Within DFT (PBE), CdZn3S4 in P3m1 (+1.5% biaxial strain in the (10-10) plane) (remark: without LO-TO splitting) is found to have a highest zone-center phonon frequency of 316 cm-1.
HgPbSTe in P3m1, No. 156 was studied in DFT (PBE) (remark: without LO-TO splitting), where its highest zone-center phonon frequency equals 171 cm-1.
ThPt2Si2 in P4/nmm (-2% biaxial strain in the (001) plane) was studied in DFT (r2SCAN) (remark: without LO-TO splitting), where its highest zone-center phonon frequency equals 379 cm-1.
Within PET-OMat-S (machine-learned potential), Al2NP in P3m1, No. 156 (under biaxial strain of -2.4% in the (0001) plane) (remark: without LO-TO splitting) is found to have a highest zone-center phonon frequency of 635 cm-1.
ScBiO3 in I4/mcm, No. 140 was studied in DFT (PBE) (remark: without LO-TO splitting), where its highest zone-center phonon frequency equals 712 cm-1.
Al4PAs3 in Cm, No. 8 was studied in PET-MAD-S 1.6 (machine-learned potential) (remark: without LO-TO splitting), where its highest zone-center phonon frequency equals 407 cm-1.
Within DFT (PBEsol), ThB2C in R-3m, No. 166 (remark: without LO-TO splitting) is found to have a highest zone-center phonon frequency of 1347 cm-1.
Within MACE-MPA-0+D3(BJ) (machine-learned potential), B20 RuGe in P213, No. 198 (under biaxial strain of -1.5% in the (001) plane) (remark: without LO-TO splitting) is found to have a highest zone-center phonon frequency of 298 cm-1.
wurtzite GaN in P63mc, No. 186 was studied in PET-OMAD-S+D3(BJ) (machine-learned potential) (remark: without LO-TO splitting), where its highest zone-center phonon frequency equals 690 cm-1. In the lab, it shows a highest zone-centre phonon of 692 cm⁻¹ (300 K, inelastic x-ray scattering).
Within DFT (PBEsol), kappa-Co3AlC in Pm-3m (remark: without LO-TO splitting) is found to have a highest zone-center phonon frequency of 687 cm-1.
Within DFT-LDA, BiCuSeO in P4/nmm (at 7.5 GPa) (remark: without LO-TO splitting) is found to have a highest zone-center phonon frequency of 461 cm-1.
Within SevenNet-0 (machine-learned potential), AlNi6Fe in P4/mmm, No. 123 (remark: without LO-TO splitting) is found to have a highest zone-center phonon frequency of 334 cm-1.